Simulation summary

1. Ba-Pt-Al compound BaPt$_{4}$Al (space group F$\bar{4}$3m, No. 216): DFT-HSE06 N(E) within ~0.2 eV of E$_{F}$ 0.263 states/eV per atom
2. CuAuMnGeSe$_{4}$ (space group I$\bar{4}$, No. 82): DFT-r2SCAN N(E) within ~0.4 eV of E$_{F}$ 0.104 states/eV per atom, spin polarisation near the Fermi level 35.22 %, frequency of the highest optical mode at Γ in the computed cell 250.7 cm⁻¹, maximum local spin moment 4.427 μ_B
3. platinum palladium nickel germanide (PtPd$_{2}$NiGe$_{2}$) (space group P$\bar{4}$m2, No. 115): SevenNet-l3i5 (machine-learned potential) (remark: without LO-TO splitting) maximum zone-center phonon frequency (no LO-TO splitting) 245 cm⁻¹
4. Al$_{2}$PAs (space group Pmc2$_{1}$, No. 26), at 6 GPa: PET-MAD-S 1.6 (machine-learned potential) V/N 20.3 Å³ per atom
5. Ga$_{3}$NAs$_{2}$ (space group P3m1, No. 156), +2.4% biaxial strain in the (10-10) plane: DFT (LDA) N(E) within ~0.2 eV of E$_{F}$ 0.103 states/eV per atom, strain energy per atom 10.66 meV/atom, half-trace of the in-plane stress tensor (compression negative) 3.749 GPa
6. Pd3PtS4 (space group Fmmm): DFT-r2SCAN E$_{f}$ -0.49 eV per atom
7. Na$_{3}$TeF (space group Pm$\bar{3}$m, No. 221), -0.8% biaxial strain in the (001) plane: DFT-PBEsol strain energy per atom 0.674 meV/atom, half-trace of the in-plane stress tensor (compression negative) -0.584 GPa
8. yttrium gallium carbide (Y$_{2}$GaC) (space group R$\bar{3}$m, No. 166): DFT (LDA) N(E) within ~0.2 eV of E$_{F}$ 0.885 states/eV per atom, mean magnitude of the group velocity on the Fermi surface 3.243 10⁵ m/s
9. HfTi$_{2}$GeO$_{8}$ (space group Cmmm, No. 65): DFT-PBEsol V/N 10.6 Å³ per atom
10. HfTaNbCu (space group F-43m): DFT (LDA) N(E) within ~0.2 eV of E$_{F}$ 0.783 states/eV per atom, mean magnitude of the group velocity on the Fermi surface 3.909 10⁵ m/s
11. zinc arsenide (ZnAs) (space group Pbca, No. 61), at 4 GPa: DFT-r2SCAN V/N 18.5 Å³ per atom; vs experiment: ZnAs (Pbca) at ambient pressure: volume 19.46 Å³/atom (100 K, diffraction)
12. Y$_{2}$In$_{2}$BN$_{5}$ (space group R$\bar{3}$m, No. 166): DFT-r2SCAN CBM effective mass 0.17 m_e
13. LaRhAsO (space group P4/nmm, No. 129): DFT-PBEsol compression modulus 102 GPa
14. Nb-Ru-Ni-Al compound NbRuNiAl (space group I$\bar{4}$m2, No. 119), at 8 GPa: DFT-HSE06 lowest Γ-point phonon frequency excluding acoustic modes (imaginary reported as negative) 169.1 cm⁻¹
15. strontium gold germanide (Sr$_{2}$Au$_{3}$Ge) (space group R$\bar{3}$m, No. 166), -1.5% biaxial strain in the (0001) plane: DFT-HSE06 lowest Γ-point phonon frequency excluding acoustic modes (imaginary reported as negative) 20.00 cm⁻¹
16. Ta-Nb-Mo compound TaNb$_{2}$Mo$_{5}$ (space group I4/mmm, No. 139), -1% biaxial strain in the (001) plane: DFT-r2SCAN lattice strain perpendicular to the (001) planes 0.743 %